CdSc2O4 (Fd-3m) was studied in LAK, where its effective mass of electrons equals 0.40 m_e.

Within MACE-MPA-0 (machine-learned potential), YSc2InN4 (I4/mmm) is found to have a G_Hill of 124.2 GPa, a VRH Young's modulus of 304.3 GPa, a C11 of 341.0 GPa, a C12 of 98.92 GPa, a C13 of 110.0 GPa and a C33 of 340.9 GPa.

Within PET-OMat-S (machine-learned potential), La3InSi (Pm-3m) is found to have a bulk elastic modulus of 33 GPa.

Na3B2Ta2NbO12 (Amm2) was studied in DFT-PBEsol, where its calculated band gap equals 2.41 eV.

WMoTe4 (P-6m2) was studied in PBE+D3(BJ), where its C33 equals 69.70 GPa, its C44 equals 30.64 GPa and its Poisson's ratio (Hill) equals 0.171.

ZrGeTe4 (Cmc21) (-1.2% uniaxial strain along [001]) was studied in r²SCAN+D3(BJ), where its volume per atom equals 29.7 Å³ per atom. As measured, unstrained ZrGeTe4 (Cmc21) has a volume of 29.04 Å³/atom (150 K, diffraction).

Cs2Ge2Br3I3 (Pmmm) (at a pressure of 1.5 GPa) was studied in DFT-PBE, where its volume per atom equals 37.0 Å³ per atom.

zinc-blende ScN (F-43m) was studied in DFT-PBEsol, where its volume per atom equals 14.2 Å³ per atom. Measurements on ScN (Fm-3m) find a volume of 11.46 Å³/atom (diffraction).

Within DFT-PBEsol, SrCaFeBiO6 (F-43m) (with the lattice vectors of SrCaFeNbO6) is found to have a N(E) within ~0.2 eV of EF of 0.530 states/eV per atom, a DOS spin polarization near EF of -85.35 % and a maximum local spin moment of 1.957 μB.

Within GLLB-SC, brannerite-type ZnV2O6 is found to have a directional harmonic mean hole mass ⟨1/mh*⟩⁻¹ of 1.474 m_e.

Sc2GaAl3N6 (P-1) was studied in DFT-PBE, where its calculated density equals 4.576 g/cm³, its average nearest-neighbor distance ⟨dNN⟩ equals 2.072 Å, its lattice constant a equals 5.225 Å, its b-axis length equals 6.767 Å and its unit-cell edge length c equals 7.410 Å.

IrCu2Al6 (P2/m) was studied in r²SCAN+rVV10, where its calculated band gap equals 0.00 eV.

beta-tin Si (I41/amd) (+3% uniaxial strain along [110]) was studied in GFN1-xTB (tight binding), where its N(E) within ~0.2 eV of EF equals 0.542 states/eV per atom, its average Fermi velocity equals 8.116 10⁵ m/s, its strain energy equals 9.058 meV atom⁻¹ and its σ (uniaxial, tension positive) equals 5.714 GPa.

WTiO4 (Pmmm) ((100) in-plane biaxial strain of -1.5%) was studied in DFT-PBEsol, where its N(E) within ~0.4 eV of EF equals 0.478 states/eV per atom, its strain energy equals 6.649 meV atom⁻¹ and its mean in-plane stress σ∥ (positive = tensile) equals -6.205 GPa.

Within DFT-PBE, Lu2Co3Al5 (Ibam) is found to have a volume per atom of 16.0 Å³ per atom.

Within DFT-PBEsol, Pb2HfSnSe6 (P4/mmm) (at 2.5 GPa) is found to have a volume per atom of 26.5 Å³ per atom.

VF2 (P42/mnm) was studied in MACE-MPA-0 (machine-learned potential), where its volume per atom equals 13.0 Å³ per atom. Experiment gives it a volume of 12.44 Å³/atom (diffraction).

Within DFT-PBE, Cd4MgZnSe2Te4 (P3m1) (remark: doubtful: it includes the strain energy of another functional's geometry) is found to have a ΔEf of -0.53 eV/atom.

Within PBE+U, TlFeSn2O6 (P4mm) is found to have a total magnetic moment per atom of 0.00 μB/atom.

Hf4S5TeSe2 (Cm) was studied in optB88-vdW, where its ΔEf equals -1.63 eV/atom.

Within MS2, Zr3As (P63/mmc) (remark: doubtful: it includes the strain energy of another functional's geometry) is found to have a ΔEf of -0.44 eV/atom.

PrCoSb (Amm2) was studied in DFT-PBE, where its lattice constant a equals 4.394 Å, its b-axis length equals 12.69 Å and its unit-cell edge length c equals 7.301 Å.

SnPd2Te4Se2 (P3m1) was studied in PBE+D3(BJ), where its volume per atom equals 24.1 Å³ per atom.

Within rigid-ion Morse (force field), ZrTiO4 (I-4m2) is found to have a C44 of 52.73 GPa, a Poisson's ratio (Hill) of 0.325, a longitudinal wave velocity of the polycrystalline aggregate of 8.250 km/s, a transverse sound velocity vt of the polycrystalline aggregate of 4.199 km/s and a Debye temperature ΘD from the average sound velocity of 597.1 K.